orthorhombic perovskite lanthanum orthochromite
functional: r²SCAN+U with spin-orbit coupling
canting angle: 0.78 °
weak moment per magnetic atom: 0.037 μB

cubic potassium fluoride in F-43m
functional: DFT-r2SCAN
density: 1.91 g/cm³
cohesive energy: 3.66 eV/atom
measured: KF (B1, Fm-3m): density = 2.49 g/cm³; KF (Fm-3m): cohesive energy = 175.8 kcal/mol

triclinic Si₂S₅ in P1
functional: r²SCAN+rVV10
magnetic moment: 0.00 μB/atom

hexagonal barium cobaltate, double counting: following, kelvin: 600
functional: PBEsol+DMFT at 600 K
magnetic ions' share of the states at the poorer edge of that gap: 0.00 %

TiV2Al in F-43m
functional: DFT-r2SCAN
bulk modulus: 125 GPa

cubic ordered In₀.₇₅Ga₀.₂₅Bi in P-43m
functional: r²SCAN+rVV10
volume: 36.2 Å³/atom

CaCuMn2Tc4O12 in Immm
functional: r²SCAN+U
calculated least direct gap: 0.58 eV

rhombohedral TiGe₃N₅ in R-3m
functional: DFT-r2SCAN
volume: 11.9 Å³/atom

cubic ordered Hg₀.₂₅Cd₀.₇₅Te in P-43m
functional: DFT-HSE06
calculated band gap: 1.12 eV
measured: Hg0.25Cd0.75Te (alloy, F-43m): optical gap = 1.15 eV (film, electrodeposited as x = 0.72, annealed at 300 C with Hg loss, optical absorption)

monoclinic CoSnGe in P2₁
functional: DFT-r2SCAN
volume: 20.6 Å³/atom

Heusler Ni₂FeSn
functional: DFT-r2SCAN
shear modulus: 45 GPa
Young's modulus: 124 GPa

tetragonal TiGeMoO₆ in P-42₁m
functional: r²SCAN+U
volume: 10.4 Å³/atom

tetragonal titanium disilicide in I4/mmm
functional: DFT-r2SCAN
volume: 14.1 Å³/atom
measured: TiSi2 (Fddd): volume = 14.14 Å³/atom (diffraction)

HfV2O5 in Cmcm
functional: r²SCAN+U+rVV10
largest atomic moment: 1.49 μB
magnetisation: 0.00 T
lead of parallel spins over the best other order: -12 meV per magnetic atom

monoclinic Y₂RuO₅ in C2/m
functional: DFT-r2SCAN
volume: 13.2 Å³/atom

Na3MoN3 in Cmc21, (100) surface
functional: DFT-r2SCAN
surface energy: 0.69 J/m2

Cd4TlAs3 in R-3m, (0001) surface
functional: DFT-r2SCAN
ionization potential: 3.67 eV

tetragonal CoGaGe₂ in P4/nmm
functional: DFT-r2SCAN
calculated band gap: 0.00 eV

tetragonal Ag₂HgGeTe₄ (1 0 3) in I-42m
functional: r²SCAN+D4
surface energy: 0.38 J/m2

trigonal DyAl₂PBr₆ in P3
functional: r²SCAN+rVV10
density: 4.10 g/cm³
energy above competing phases: 99 meV/atom

orthorhombic NbFeB₂ in Amm2
functional: DFT-PBEsol
magnetic moment: 0.43 μB/atom

monoclinic Ra₂ZrO₄ in P2₁/c
functional: DFT-HSE06
volume: 20.7 Å³/atom

rhombohedral ScMn₃P₃ in R3m
functional: r²SCAN+rVV10
magnetic moment: 0.00 μB/atom

Co2GaAl in P4/mmm
functional: DFT-r2SCAN
formation energy: -0.37 eV/atom